## AlBN2 [P3m1, No. 156], (11-20) face, 10.0 Å film
PBEsol results
average distance from each atom to its closest neighbor: 1.598 angstrom
film thickness t from the outermost nuclear positions: 8.859 angstrom
shortest interatomic contact: 1.442 angstrom

## Li2NbBiO6 [R-3], (11-20) surface, 7.8 Å film
HSE06@PBE results
calculated lowest direct band-gap energy E_dir: 2.552 eV

## Si4GeC3 [P-43m]
PBE results
V/N: 13 A^3/atom

## cubic Bi2Pt, (001) face, 10.3 Å film
PBE results
density of states within about 0.2 eV of the Fermi energy: 0.447 states/eV per atom

## ZrSiO4 [F-43m, No. 216], (110) face, 11.7 Å film
PBE results
average distance from each atom to its closest neighbor: 1.683 angstrom
film thickness t from the outermost nuclear positions: 11.13 angstrom
shortest interatomic contact: 1.550 angstrom

## GeBi2Se2Te2 [R3m, No. 160], isolated sheet, 1 layer
r2SCAN+rVV10 results
remark: doubtful
IP: 6.1 eV

## ordered Sn0.5Ge0.5S2 [P3m1, No. 156], Cl substitutional on S (Cl(S)) (site 2 of 4), 25% Cl
r2SCAN+D3(BJ) results
a-axis lattice constant: 3.600 angstrom
cell parameter along the c axis: 11.98 angstrom
avg. dopant–NN distance (3 neighbors): 2.676 angstrom
ΔV/V (per-atom volumes): 5.153 %

## SnS2 [Fd-3m], (001) surface, 10.5 Å film
HSE06@PBE results
IP: 6.6 eV
measured: SnS2 (2H polytype, hexagonal layered, P-3m1): ionisation energy = 6.44 eV (single crystal, (001) face, 300 K, XPS valence band and secondary electron cut-off)

## Zr5CN4 [C2/m], neutral N vacancy (site 2 of 2), 30-atom cell
r2SCAN results
mean outward relaxation of the nearest neighbours around the defect: 0.068 angstrom
maximum host-atom displacement Δr_max: 0.086 angstrom

## β-Nb2N
RPBE results
density of states within about 0.4 eV of the Fermi energy: 0.414 states/eV per atom

## fcc Pt, (001) face, 11.9 Å film
LDA results
remark: doubtful: it includes the strain energy of another functional's geometry
γ_surf: 2.5 J/m²
measured: Pt (Fm-3m): mean surface energy = 2.28 J/m² (at the melting point)

## rhombohedral CrBr3
r2SCAN+rVV10 results
V/N: 26 A^3/atom
measured: volume = 25.74 Å³/atom (diffraction)